First-principles data

Formula & Symmetry & Case & Theory & Remark & Result & expt. \\
\hline
Ca3Zn5S5Se3 & P3m1 & - & PET-OMat-S+D3(BJ) (machine-learned potential) & - & formation energy -1.14 eV/atom & - \\
monoclinic Pb$_2$Sn$_2$Se$_2$TeS & Cm, monoclinic & -0.8% uniaxial strain along [010] & GGA-PBEsol & - & volume 27.7 Å³/atom & - \\
tetragonal Zr$_3$ScCd$_4$ & I4mm, tetragonal & - & rVV10 & - & formation energy -0.14 eV/atom & - \\
TaSnSSe3 & P3m1 & +4.5% shear strain between [11-20] and [1-100] & r2SCAN+D3(BJ) & - & density of states within about 0.2 eV of the Fermi level 0.358 states/eV per atom; energy relative to the unstrained cell 7.405 meV/atom; shear stress 2.233 GPa & - \\
orthorhombic Sc$_2$NiBi & Amm2, orthorhombic & - & r2SCAN-L & - & formation energy -0.46 eV/atom & - \\
orthorhombic Hf$_2$PbSiO$_8$ & Cmm2, orthorhombic & - & HSE & - & theoretical band gap 2.92 eV & - \\
ZrPd5As & P4/mmm & - & AM05 & - & density of states within about 0.2 eV of the Fermi level 0.364 states/eV per atom & - \\
rhombohedral KTaO$_3$ (KTO) & R$\bar{3}$, rhombohedral & - & BEEF-vdW & - & energy relative to the Pm-3m structure 13.27 meV/atom & - \\
hexagonal AlLuO$_3$ & P$\bar{6}$m2, hexagonal & - & r²SCAN & - & theoretical band gap 2.87 eV & - \\
monoclinic SnGeSeTe & P2$_1$/m, monoclinic & +2% uniaxial strain along [010], other dimensions held & DFT-LDA & doubtful: the gap is so narrow that the bands may be crossed or inverted & theoretical band gap 0.13 eV & - \\
monoclinic MgSiP$_2$O$_8$ & C2/m, monoclinic & - & MGGAC & - & mean electron effective mass 0.47 m_e & - \\
cubic ZrPtNi$_4$ & F$\bar{4}$3m, cubic & at 2.5 GPa & GGA-PBEsol & - & volume 12.4 Å³/atom & - \\
orthorhombic Ga$_5$N$_2$As$_3$ & Imm2, orthorhombic & - & r²SCAN & - & density 5.702 g/cm³; mean distance to the nearest neighbour 2.137 Å; lattice constant a 3.680 Å; lattice constant b 18.78 Å; lattice constant c 5.069 Å; mean distance from the As site to its 4 nearest neighbours 2.401 Å & - \\
WSiGe & P3212 & - & DFT-LDA & - & formation energy -0.13 eV/atom & - \\
cubic Cd$_2$Ta$_2$O$_7$ (cadmium pyrotantalate) & Fd$\bar{3}$m, cubic & - & GGA-PBEsol & - & static dielectric constant 164.0 & - \\
HfSeTe & P3m1 & at 4.5 GPa & DFT-LDA & - & density of states within about 0.2 eV of the Fermi level 0.254 states/eV per atom; mean Fermi velocity 4.268 10⁵ m/s & - \\
rhombohedral ordered Cd$_{0.75}$Zn$_{0.25}$S & R3m, rhombohedral & - & DFT-LDA & doubtful: it includes the strain energy of another functional's geometry & formation energy -0.69 eV/atom & - \\
monoclinic Ag$_2$B$_2$Te$_3$Se & C2, monoclinic & - & HSE & - & density 6.368 g/cm³; mean distance to the nearest neighbour 2.313 Å; lattice constant a 11.42 Å; lattice constant b 6.135 Å; lattice constant c 5.950 Å; β of the conventional cell 119.0 ° & - \\
orthorhombic RuGa$_2$ & Fddd, orthorhombic & at 1.5 GPa & HSE & - & lowest optical phonon at the zone centre (negative if imaginary) 78.69 cm⁻¹ & - \\
tetragonal Cd$_4$SnSiO$_8$ & I$\bar{4}$, tetragonal & on the lattice of Zn4SnSiO8 & ωB97X & - & theoretical smallest direct gap 7.279 eV & - \\
MgZr3C & Pm-3m & - & DFT-LDA & - & lowest optical phonon at the zone centre (negative if imaginary) 173.8 cm⁻¹ & - \\
orthorhombic YInO$_3$ (yttrium indium oxide) & Pna2$_1$, orthorhombic & - & MACE-MPA-0 (machine-learned potential) & - & bulk modulus 139 GPa & - \\
triclinic Zr$_4$S$_2$TeSe$_5$ & P1, triclinic & - & GW (G0W0@HSE06) & - & theoretical band gap 0.88 eV & - \\
InGaB2P4 & Amm2 & - & GGA-PBEsol & - & lowest optical phonon at the zone centre (negative if imaginary) 56.41 cm⁻¹ & - \\
orthorhombic K$_2$VCl$_3$F & Immm, orthorhombic & - & DFT-LDA & not the ground state & volume 21.4 Å³/atom & - \\
SnW2Se6 & C2/m & - & rVV10 & - & formation energy -0.32 eV/atom & - \\
Pt4GaSi & P4/mmm & - & MACE-MPA-0 (machine-learned potential) & - & volume 16.2 Å³/atom & - \\
β-Si3N4 & P63/m & -1% uniaxial strain along [0001] & GFN1-xTB (tight binding) & - & energy relative to the unstrained cell 1.165 meV/atom; uniaxial stress, positive in tension -3.307 GPa & - \\
AlSb & F-43m & at 1 GPa & GGA-PBEsol & - & volume 28.8 Å³/atom & AlSb (F-43m) at ambient pressure: volume 28.86 Å³/atom (diffraction) \\
rhombohedral RbCd$_2$BO$_3$Cl$_2$ & R32, rhombohedral & - & MACE-MPA-0 (machine-learned potential) & - & elastic constant C11 48.97 GPa; elastic constant C12 19.94 GPa; elastic constant C13 14.84 GPa; elastic constant C33 13.35 GPa; elastic constant C44 -0.28 GPa; highest zone-centre vibration of the computed cell 1191 cm⁻¹ & - \\
hexagonal Mg$_3$N$_2$ (magnesium nitride) & P6$_3$/mmc, hexagonal & - & GGA-PBEsol & without LO-TO splitting & highest zone-center phonon frequency 669 cm-1 & - \\
Sc4PdAg3 & P4/mmm & - & GGA-PBEsol & - & lowest optical phonon at the zone centre (negative if imaginary) 60.08 cm⁻¹; resistivity from phonons at 300 K (in the basal plane) 21.16 μΩ cm; resistivity from phonons at 300 K (along c) 23.36 μΩ cm; electron-phonon coupling constant λ 0.388; electrons' mean free path at 300 K 4.804 nm & - \\